First-principles data

[r2SCAN] TaPt6Pb [Cmmm, No. 65], Cmmm configuration: ΔEf = -0.37 eV atom⁻¹
[HSE06] VPd7 [Fm-3m, No. 225]: electronic DOS in a window of about ±0.2 eV centered on the Fermi energy = 0.549 states/eV per atom, degree of spin polarisation around EF = 61.92 %, largest atomic spin magnetic moment = 2.384 μ_B
[r2SCAN] In5BP3Sb3 [P3m1]: volume = 28.0 Å^3/atom
[PET-OMAD-S+D3(BJ) (machine-learned potential)] bismuthinite (Bi2S3) [Pnma], -1.5% biaxial strain in the (100) plane: volume = 22.5 Å^3/atom [experiment: unstrained Bi2S3 (Pnma): volume = 24.91 Å³/atom (diffraction)]
[PBEsol+D3] C24H22N2O4 [P-1, No. 2]: average electron effective mass = 1.74 m_e
[PBEsol+DMFT] Hf3Nb2O10 [R-3m]: maximum PM-phase persistent d-shell moment = 0.925 μ_B, largest unscreened (instantaneous) d-shell local moment = 1.477 μ_B
[SevenNet-l3i5 (machine-learned potential)] Fe3PtPdNi7 [Pmmm, No. 47]: ΔEf = -0.08 eV atom⁻¹
[HSE06] CoGeF4 [Pmn2_1, No. 31]: total magnetic moment per atom = 0.50 μ_B/atom
[HSE12] MnNi4 [I4/m]: theoretical energy band gap = 0.00 eV
[HSE06] Ir3Al3Si [R-3m]: ΔEf = -0.82 eV atom⁻¹
[HSE06] CaVF5 [Immm, No. 71] (remark: not the ground state): theoretical energy band gap = 3.53 eV
[PBEsol] ScRuC2 [P4/nmm, No. 129]: frequency of the lowest Γ-point optical mode (negative values denote imaginary frequencies) = 86.43 cm^-1
[r2SCAN+rVV10] MgCdNi4Ga2 [Cmmm, No. 65]: theoretical energy band gap = 0.00 eV
[r2SCAN+D3(BJ)] LiBi4Sb3O14 [C2/c] (remark: doubtful): directionally averaged hole effective mass (harmonic mean) = 3.880 m_e
[PET-MAD-S 1.6 (machine-learned potential)] Al (aluminium): volume = 15.9 Å^3/atom [experiment: volume = 16.60 Å³/atom (diffraction)]
[PBEsol] TaNb2Mo8 [C2/m, No. 12], +2% isotropic strain within the (001) plane: theoretical energy band gap = 0.00 eV